Simulation summary

Within DFT (r2SCAN), BaTi2Al20 (space group Fd-3m) is found to have a formation energy per atom of -0.2 eV per atom.
Within DFT (PBEsol), SrLa4NiS4 (space group Cmcm) is found to have a formation energy per atom of -1.8 eV per atom.
Pt4 Sc1 (space group No. 83) was studied in DFT (r2SCAN), where its formation energy per atom equals -0.9 eV per atom.
Bi8 Ge1 O32 V7 (space group No. 1) was studied in DFT (r2SCAN), where its formation energy per atom equals -2.0 eV per atom.
Al4 Cu6 Mg3 Se16 Zn4 (space group No. 1) was studied in DFT (r2SCAN), where its formation energy per atom equals -0.8 eV per atom.
Bi1 Ge15 Sb31 Te1 Zn16 (space group No. 1) was studied in HSEsol, where its formation energy per atom equals 0.0 eV per atom.
Within DFT (r2SCAN), zinc-blende BeS (space group No. 216) is found to have a formation energy per atom of -1.2 eV per atom. In experiments on BeS (F-43m), the formation enthalpy is -233.9 kJ/mol (298 K).
O4 Ta1 V1 (space group No. 109) was studied in DFT (r2SCAN), where its formation energy per atom equals -2.9 eV per atom.
Within DFT (r2SCAN), Mn1 N18 Nb35 (space group No. 8) is found to have a formation energy per atom of -1.0 eV per atom.
Al16 O40 Pd1 Ti7 (space group No. 25) was studied in hybrid DFT (HSE06), where its formation energy per atom equals -3.0 eV per atom.
Within DFT (r2SCAN), alpha-HfNI is found to have a formation energy per atom of -1.7 eV per atom.
N9 Sc7 W1 (space group No. 146) was studied in DFT-LDA, where its formation energy per atom equals -1.9 eV per atom.
K12Hg2BiTe5 (space group R3m) was studied in r²SCAN+rVV10, where its formation energy per atom equals -1.0 eV per atom.
LiBiSe2 (space group Fd-3m) was studied in DFT (r2SCAN), where its formation energy per atom equals -0.8 eV per atom.
Within DFT (r2SCAN), H2 Li1 P3 (space group No. 178) is found to have a formation energy per atom of -0.2 eV per atom.
Mo3 Ni1 S14 W4 (space group No. 146) was studied in r²SCAN+rVV10, where its formation energy per atom equals -0.9 eV per atom.
Within DFT (r2SCAN), Ag1 Au11 Cu10 Pd2 (space group No. 115) is found to have a formation energy per atom of -0.1 eV per atom.
Within r²SCAN+rVV10, O6 Pa2 Pb1 (space group No. 162) is found to have a formation energy per atom of -3.2 eV per atom.
Ba1 Mg2 Sb2 (space group No. 164) was studied in r²SCAN+rVV10, where its formation energy per atom equals -1.0 eV per atom.
Mo1 Te2 (space group No. 190) was studied in r²SCAN+D4, where its formation energy per atom equals -0.3 eV per atom. When Mo1 Te2 (P21/m) is measured, the formation enthalpy is -84 kJ/mol (powder, 298.15 K, quoted from O'Hare and Hope).
Within r²SCAN+rVV10, Al2 Cu1 Li1 Se4 (space group No. 7) is found to have a formation energy per atom of -1.0 eV per atom.
Within HSEsol, Ag1 Au2 In1 O6 Sc2 (space group No. 12) is found to have a formation energy per atom of -2.0 eV per atom.
Within DFT (r2SCAN), Be3 O4 Zn1 (space group No. 121) is found to have a formation energy per atom of -2.6 eV per atom.
CsAu4Sb12 (space group Im-3) was studied in DFT (r2SCAN), where its formation energy per atom equals -0.1 eV per atom.